Computed values

DFT-r2SCAN run on rhombohedral BaTiF6 (barium hexafluorotitanate) (space group R-3m, no. 166), -1.2% strain applied along the [11-20] axis finished: calculated band gap Eg = 5.04 eV
r²SCAN+D3(BJ)-ATM run on tetragonal Li2CdI4 (space group P-42m, no. 111), +2.4% equibiaxial strain in (001), other strain components zero (remark: without LO-TO splitting) finished: ω_max(Γ) = 292 cm^-1
DFT-r2SCAN run on monoclinic CdPb2HgS3Se (space group Pm, no. 6) (remark: doubtful) finished: harmonic average of the effective mass of holes over crystal directions = 0.808 mₑ
DFT (LDA) run on orthorhombic BAl3P3Sb (space group Pmm2, no. 25) finished: calculated band gap Eg = 0.00 eV
DFT-HSE06 run on RbLi2ScSb2 (space group P-3m1) finished: mean atomic volume = 27.0 A^3/atom
PBEsol+DMFT run on tetragonal Mo2CuAl (space group I4/mmm, no. 139), in the V2CuAl lattice finished: max. long-lived d moment (PM state) = 0.087 μ_B, maximum short-time (τ = 0) d-shell moment = 1.717 μ_B, quasiparticle mass renormalisation = 1.091
DFT-HSE06 run on L10 PtMn finished: mean atomic volume = 15.3 A^3/atom [observed: volume 13.79 Å³/atom (diffraction)]
G0W0+BSE run on beta-tellurium trioxide, (11-20) in-plane biaxial strain of -1.5% finished: RI at 589 nm (incl. excitons) = 2.076
DFT-PBEsol run on trigonal ordered PdTe0.75Se1.25 (space group P3m1, no. 156) finished: electronic DOS in a window of about ±0.4 eV centered on the Fermi energy = 0.425 states/eV per atom, Voigt–Reuss–Hill shear modulus = 30.41 GPa, polycrystalline Young's modulus (Hill) = 80.41 GPa, maximum zone-centre phonon frequency ω_max of the modelled cell = 211.5 cm^-1, formation energy referenced to the P-3m1 phases of PdTe2 and PdSe2 = 0.979 meV/atom, Poisson's ratio from the Hill-averaged bulk and shear moduli = 0.322
r²SCAN+rVV10 run on tetragonal Pt3Zn (space group P4/mmm, no. 123) finished: ΔHf = -0.30 eV per atom
DFT-HSE06 run on MoP (space group P-6m2), -3% biaxial strain in the (11-20) plane finished: calculated band gap Eg = 0.00 eV [observed: unstrained MoP (P-6m2): band gap 0 eV (a metal, no gap)]
SevenNet-l3i5 (machine-learned potential) run on rhombohedral Hf2TaNb3N6 (space group R32, no. 155) finished: bulk elastic modulus = 271 GPa